Simulation summary

Formula & Space group & Case & Functional & Remark & Result & experimental value \\
\hline
Cs$_{2}$KCrBrCl$_{5}$ & I4mm & - & r²SCAN & - & mean electron effective mass 1.28 electron masses & - \\
W$_{3}$VS$_{6}$Se$_{2}$ & P3m1 & - & rVV10 & - & volume 19 Å³ per atom & - \\
Ba$_{6}$SbP$_{5}$ & P31m & - & vdW-DF3-opt2 & - & calculated smallest direct gap 0.524 eV & - \\
Pb$_{3}$Sn$_{2}$ZnS$_{6}$ & C2/m & - & PBEsol & - & lowest optical phonon at the zone centre (negative if imaginary) -89.14 cm⁻¹ & - \\
GeSn3TeSe3 & Amm2 & - & LDA & - & calculated band gap 0.0 eV & - \\
Nb$_{2}$MoO$_{8}$ & Cmm2 & +3% biaxial strain parallel to (001) & HSE06 & - & calculated smallest direct gap 2.817 eV; mean in-plane stress, positive in tension 14.00 GPa & - \\
C$_{4}$H$_{12}$Al$_{2}$B$_{12}$Cl$_{12}$ & P2$_{1}$/c & at 3 GPa & r²SCAN+D3(BJ) & - & volume 13 Å³ per atom & C4H12Al2B12Cl12 (P21/c) at ambient pressure: volume = 15.47 Å³/atom (100 K, diffraction) \\
MgCrO3 & Cmcm & - & HSE06 & doubtful & calculated band gap 2.2 eV & - \\
La$_{2}$Ga$_{2}$In$_{2}$O & I4/mmm & - & r²SCAN & - & calculated band gap 0.0 eV & - \\
Ag$_{2}$CuAl$_{4}$ & R-3m & - & vdW-DF & - & density of states within about 0.2 eV of the Fermi level 0.279 states/eV per atom & - \\
InNi$_{8}$CuSn$_{2}$ & P3m1 & - & LDA & - & density of states within about 0.4 eV of the Fermi level 0.871 states/eV per atom & - \\
Co$_{3}$Ru$_{3}$Al$_{5}$Ge & Cmm2 & - & OFR2 & - & density of states within about 0.4 eV of the Fermi level 0.497 states/eV per atom & - \\
TaNbNi3 & P4mm & - & PET-OMat-S (machine-learned potential) & - & formation energy -0.2 eV per atom & - \\
CaRhAs & P2$_{1}$3 & at 4 GPa & r²SCAN & - & volume 21 Å³ per atom & - \\
C$_{6}$H$_{6}$In$_{2}$F$_{2}$O$_{4}$ & P-1 & at 2 GPa & PET-OMat-S+D3(BJ) (machine-learned potential) & - & volume 10 Å³ per atom & - \\
TiAlS$_{3}$ & Pnma & - & r²SCAN & - & formation energy -1.3 eV per atom & - \\
cubic antiperovskite Ca3GeO & Pm-3m & at 2 GPa & r²SCAN & - & median energy of the optical transitions 2.327 eV & - \\
C$_{2}$H$_{4}$O$_{2}$SSe & Pc & ε = -3% along [010], all other strain components zero & r²SCAN+D3(BJ) & - & energy relative to the unstrained cell 1.051 meV/atom; uniaxial stress, positive in tension -1.022 GPa & - \\
Ti8AgPdZn2 & I4/mmm & +0.5% uniaxial strain along [001] & PBEsol & - & density of states within about 0.4 eV of the Fermi level 0.779 states/eV per atom; energy relative to the unstrained cell 0.032 meV/atom; uniaxial stress, positive in tension 0.251 GPa & - \\
Sr$_{3}$C & Cmme & - & N12 & - & density of states within about 0.2 eV of the Fermi level 1.075 states/eV per atom & - \\
Nb$_{2}$RuCo$_{3}$ & R-3m & +3% biaxial strain parallel to (0001) & r²SCAN & doubtful & energy relative to the unstrained cell 29.06 meV/atom & - \\
Sr2AuAsO6 & C2/m & +0.75% biaxial strain in the (010) plane & LDA & - & calculated smallest direct gap 1.499 eV & - \\
AuCl$_{3}$ & P2$_{1}$/c & at 4 GPa & r²SCAN+D3(BJ) & doubtful & hole mass (harmonic mean over directions) 1.543 m_e & - \\
BaPt3Cu2 & P6/mmm & - & LDA & without LO-TO splitting & highest zone-center phonon frequency 262 cm⁻¹ & - \\